| Crystal | Symmetry | System | Method | Result | observed |
|---|---|---|---|---|---|
| LaLuTe<sub>3</sub> | Pnma | - | r²SCAN+rVV10 | cell volume per atom 33.1 Å³ per atom | - |
| Ca<sub>2</sub>RuO<sub>5</sub> | P2<sub>1</sub>/c | - | r²SCAN+rVV10 | E<sub>form</sub> -2.24 eV/atom | - |
| YFeGeSi(170) | Cmcm | - | r2SCAN meta-GGA | specific surface energy 1.13 J/m² | - |
| Mn3WO6 | Pc | - | r²SCAN+U | total magnetic moment per atom 0.00 μB per atom | - |
| V<sub>6</sub>InSn | Amm2 | spin polarisation off | r2SCAN meta-GGA | cell volume per atom 15.2 Å³ per atom | - |
| LaMgTiN<sub>3</sub> | C2/c | - | r2SCAN meta-GGA | total magnetic moment per atom 0.00 μB per atom | - |
| LiAlB4C4 | C2/m | - | diffusion Monte Carlo on cohesion (with LDA's fixed nodes, against r²SCAN) | diffusion Monte Carlo correction to the cohesive energy -0.07 eV/atom | - |
| Cs<sub>2</sub>In<sub>3</sub> | I4/mmm | - | r²SCAN+rVV10 | cell volume per atom 39.4 Å³ per atom | Cs2In3 (I-4m2): volume 39.42 Å³/atom (diffraction) |
| TiO<sub>2</sub>-OI | Pbca | - | r2SCAN meta-GGA | E<sub>form</sub> -3.27 eV/atom | formation enthalpy -941.8 kJ/mol (brookite, 298 K) |
| LiScCrAs2 | Pnma | - | r²SCAN+rVV10 | total magnetic moment per atom 0.00 μB per atom | - |
| Ca2PN3 | Cmce | - | r2SCAN meta-GGA | theoretical electronic band gap 3.09 eV | - |
| Ti<sub>9</sub>Sn<sub>2</sub>Si<sub>2</sub>C<sub>6</sub> | P-3m1 | - | r2SCAN meta-GGA | E<sub>form</sub> -0.84 eV/atom | - |
| Au<sub>2</sub>TaF<sub>3</sub> | R-3m | - | r2SCAN meta-GGA | total magnetic moment per atom 0.00 μB per atom | - |
| Al<sub>5</sub>B<sub>3</sub> | P2<sub>1</sub>/m | spin polarisation off | r2SCAN meta-GGA | E<sub>form</sub> -0.03 eV/atom | - |
| Pa | Pm-3n | - | r2SCAN meta-GGA | cell volume per atom 24.3 Å³ per atom | Pa (I4/mmm): volume 24.94 Å³/atom (diffraction) |
| ScIn<sub>3</sub>O<sub>6</sub> | P-1 | - | r2SCAN meta-GGA | cell volume per atom 12.8 Å³ per atom | - |
| Ru<sub>3</sub>Te<sub>5</sub> | R-3m | - | r²SCAN+rVV10 | theoretical density 8.44 g/cc; decomposition energy (negative if stable) 359 meV per atom; E<sub>coh</sub> per atom 4.10 eV/atom; DOS at E<sub>F</sub> 0.79 per eV per atom | - |
| NbMn<sub>2</sub>AlC<sub>2</sub> | P6<sub>3</sub>/mmc | - | DFT (PBEsol) | modulus of rigidity (G) 103 GPa; elastic modulus 265 GPa | - |
| SrCuIn<sub>5</sub> | Cm | - | r2SCAN meta-GGA | E<sub>form</sub> -0.31 eV/atom | - |
| FeCoIrPt | P4mm | - | r2SCAN meta-GGA | theoretical electronic band gap 0.00 eV | - |
| Y2C3Sb | P-1 | - | r²SCAN+rVV10 | theoretical density 5.15 g/cc; decomposition energy (negative if stable) 83 meV per atom; E<sub>coh</sub> per atom 6.37 eV/atom; DOS at E<sub>F</sub> 0.23 per eV per atom | - |
| tetragonal ZrOS(001) | P4/nmm | - | r2SCAN meta-GGA | specific surface energy 0.47 J/m² | - |
| NaGaSn | F-43m | start: HSE06 | G0W0 from HSE06 with spin-orbit coupling | energy margin of the topological classification (G0W0) 0.49 eV; E<sub>inv</sub> (G0W0, negative for inverted bands) -0.57 eV; lasting inversion energy from one-shot GW -0.49 eV | - |
| Cu3InO6 | C2/m | - | r2SCAN meta-GGA | total magnetic moment per atom 0.00 μB per atom | - |